Calculated properties

crystal; symmetry; method; arithmetic mean of the Voigt and Reuss shear moduli [GPa]; VRH Young's modulus [GPa]; c11 [GPa]; c12 [GPa]; c44 [GPa]; Poisson's ratio νH in the Hill approximation; experimental value
beryllium telluride; F-43m, no. 216; r2SCAN meta-GGA; 42.69; 103.3; 101.3; 38.29; 52.32; 0.210; BeTe (F-43m): C11 89 GPa (film, Raman frequencies of folded acoustic phonons)